| Formula | Space group | Theory | Volume per atom [Å³/atom] | measured |
|---|---|---|---|---|
| TaMoN | P4/nmm | DFT-PBEsol | 12.1 | volume = 12.34 Å³/atom (diffraction) |
| hexagonal GaTe | - | r2SCAN+rVV10 | 30.6 | GaTe (C2/m): volume = 29.94 Å³/atom (diffraction) |